Calculated properties

## amorphous InGaZnO4 quenched at 270 K/ps, Zn atom (bonded to 4 O at 1.94 to 2.01 Å), pristine, quenched model 5
r2SCAN with semicore states results
remark: such values missed their lab check; a learned potential made the glass
quadrupole coupling C_Q of ⁶⁷Zn: 18.0 MHz

## hydroxylated monoclinic ZrO2(-111), with 4.5 bridging OH per nm², reaction C3H9OSi* + H* → C3H10OSi at a full inhibitor layer of (dimethylamino)trimethylsilane (bound by SiMe3(NMe2) + H* → SiC3H9* + C2H7N; 3.0 per nm²), 1.33 nm² cell
transition-state theory on r2SCAN+rVV10 results
remark: this method missed its lab check on layers' densities and losses
Arrhenius activation energy of the forward reaction (250 °C): 0.50 eV
log10 of the prefactor of the forward reaction in s⁻¹ (250 °C): 12.2
log10 of the rate constant of the forward reaction in s⁻¹ (250 °C): 7.3
Arrhenius activation energy of desorption of the gaseous product (250 °C): 1.34 eV
log10 of the prefactor of desorption of the gaseous product in s⁻¹ (250 °C): 19.1
log10 of the rate constant of desorption of the gaseous product in s⁻¹ (250 °C): 6.2

## CsCl-type PdIn
DFT-PBEsol results
lattice constant a: 3.247 Å
experiment: a = 3.243 Å

## Si(001)-2×1 with adsorbed H on all spectator sites, band of the antisymmetric deformation of SiH3 bonded to Ge (2 modes per cell) at the reacting site after the step SiH3Cl(g) → SiH3* + Cl* (at the two atoms of one dimer (bare Ge and bare Ge)), simulation cell of 2.4 nm²
r2SCAN+rVV10 results
remark: not checked against measurements; this method's intensities are noisy on Si and Ge, and weak ones by twofold or more; the product may have lower forms
infrared intensity (per cell, field normal to the surface): 2.7 km/mol

## aqueous complexation reaction [Fe(H2O)6]³⁺ + C6H5O3⁻ = [Fe(C6H5O3)(H2O)4]²⁺ + 2 H2O, ligand, in any protonation state: maltolate
r2SCAN-D4/SMD//B3LYP-D4 with 12 explicit outer waters results
remark: the same calculation in ωB97M-V/SMD missed its lab check; the method's mean absolute error on like measurements is 1.9 log units
log10 of the binding constant at 25 °C: 14.6

## reaction Mo(CH2CHCH2)Cp(CO)2(g) → Mo(s) + CH2CCH2(g) + 5/2 C2H2(g) + 2 CO(g) + 1/2 H2(g)
RPBE//rev-vdW-DF2 results
remark: this method missed its lab check, putting depositions too far uphill
electronic reaction energy: 7.90 eV
reaction free energy with each gas at 1 bar (200 °C): 3.56 eV
reaction free energy with each gas at 1 bar (300 °C): 2.76 eV
reaction free energy with each gas at 1 bar (400 °C): 1.97 eV

## aqueous [NiF2(H2O)4], octahedral, triplet
ωB97M-V/SMD//B3LYP-D4 with 12 explicit outer waters results
total intrinsic atomic orbital charge on the outer waters: 0.00 e

## tBuCOOH adsorbed on bare TiN(100), molecular adsorption, coverage 0.86 nm⁻²
r2SCAN+rVV10 results
remark: this method missed its lab check; at best metastable, as a reacted form is lower in r2SCAN+rVV10
adsorption energy (negative if bound): -1.31 eV

## one iron atom on a suspended hexagonal BN single layer with one boron monovacancy
r2SCAN+rVV10 results
remark: this method missed its lab check
binding energy (at its deepest site, against the free atom, positive if bound): 8.77 eV
energy relative to the free atom (at the transition state for passing through): -7.76 eV
energy relative to bulk Fe (at its deepest site): -3.89 eV
energy relative to bulk Fe (at the transition state for passing through): -2.87 eV
energy relative to an adatom on the pristine sheet (at its deepest site): -8.38 eV
energy relative to an adatom on the pristine sheet (at the transition state for passing through): -7.36 eV

## polar orthorhombic (Pca21) ZrO2 with Ge on 6.25% of the cation sites, (111) film at -2% biaxial strain, one quasi-random Zr30Ge2O64 cell
DFT (LDA) results
remark: not checked against measurements
lattice constant a: 5.191 Å
lattice constant b: 4.957 Å
lattice constant c: 4.984 Å

## isolated Si⁰–Os⁰ atom pair, lowest-energy electronic solution found, head-on encounter, energy as ECM
scalar-relativistic MP2 results
remark: not checked against measurements; lacks spin-orbit coupling, which matters here
distance of closest approach (at 1 eV): 1.641 Å
distance of closest approach (at 3 eV): 1.588 Å
distance of closest approach (at 10 eV): 1.464 Å
distance of closest approach (at 30 eV): 1.278 Å
distance of closest approach (at 100 eV): 1.030 Å
distance of closest approach (at 300 eV): 0.801 Å

## gaseous SiH2(OtBu), name: (tert-butoxo)dihydridosilicon
binary-encounter-Bethe (BEB) theory on Hartree-Fock orbitals with an ωB97M-V threshold results
remark: not checked against measurements
electron-impact ionization rate coefficient (Maxwellian electrons, kT = 2 eV): 4.9e-16 m³/s
electron-impact ionization rate coefficient (Maxwellian electrons, kT = 3 eV): 3.2e-15 m³/s
electron-impact ionization rate coefficient (Maxwellian electrons, kT = 5 eV): 1.9e-14 m³/s
electron-impact ionization rate coefficient (Maxwellian electrons, kT = 10 eV): 1e-13 m³/s

## a-SiO2 slab with 4.1 surface OH per nm², HfCl4 adsorbed on a full inhibitor layer of trimethoxy(propyl)silane (bound by Si(nPr)(OMe)3 + H* → SiC5H13O2* + CH4O; 2.8 per nm²), supercell area of 1.45 nm²
transition-state theory on ωB97M-V//r2SCAN+rVV10 results
remark: not checked against measurements; one patch of a glass that a learned potential made; the slab has a lower form; with estimated vibrations
Arrhenius activation energy of molecular desorption (250 °C): 1.07 eV
log10 of the rate constant of molecular desorption in s⁻¹ (150 °C): 6.3
log10 of the rate constant of molecular desorption in s⁻¹ (250 °C): 8.8
log10 of the rate constant of molecular desorption in s⁻¹ (350 °C): 10.4

## amorphous 4:2:3 indium-gallium-zinc oxide, In atom (with a share of the trapped electrons; neighbours O at 2.15, 2.29 and 2.39 Å; nearest metal Zn at 2.67 Å; 1.36 Å from the defect) at an O vacancy (charge 0; the missing O was bonded to 1 In, 1 Ga and 1 Zn; nearest metals In at 1.4 Å, Zn at 1.9 Å, Zn at 2.7 Å, Ga at 3.1 Å and In at 3.4 Å)
r2SCAN ΔSCF results
remark: not checked against measurements; a learned potential made the glass
core-level In 3d binding-energy shift (relative to its element's mean in the defect-free film): -0.23 eV

## bare Cu(111) slab, reaction HfCl4 → HfCl3* + Cl* at a full inhibitor layer of ethanol (bound by EtOH → C2H5O* + ½ H2; 4.7 per nm²), supercell area of 1.48 nm²
rev-vdW-DF2//r2SCAN+rVV10 results
remark: not checked against measurements; includes a rearrangement of the surface; the inhibitors move aside, over an unknown barrier
reaction energy (from the separated reactants to the adsorbed products): -2.32 eV

## 4H-SiC (P63mc), interstitial Ti, 4H polytype, charge +2, spin 1, about C3v symmetry, nucleus: C with 4 Si at 1.88 to 1.89 Å, 4.81 Å from the atom with the most spin, mean of 6 alike
r2SCAN on HSE06 geometries results
remark: in a test radical the isotropic part was over 25% off the all-electron value
isotropic ¹³C hyperfine coupling a: 2.92 MHz
axial ¹³C hyperfine coupling b (A∥ = a + 2b): 0.29 MHz